{"formula": "Si-I", "xc": "PBE0", "computed energy band gap [eV]": 1.9, "expt.": "band gap 1.1 eV (diamond cubic)"}
{"formula": "GaAlN2", "sg": "P3m1, no. 156", "case": "O-for-N substitution (O(N)) (next to 1 Al and 3 Ga), 1 of 18 replaced", "xc": "SevenNet-0 (machine-learned potential)", "energy of substitution [eV]": -2.0}
{"formula": "(110) half-Heusler YAuPb surface", "case": "thickness t = 7.1 Å", "xc": "revPBE", "workfunction [eV]": 3.9}
{"formula": "NbWS2Se2", "sg": "Cm, no. 8", "xc": "rev-vdW-DF2", "computed energy band gap [eV]": 0.0}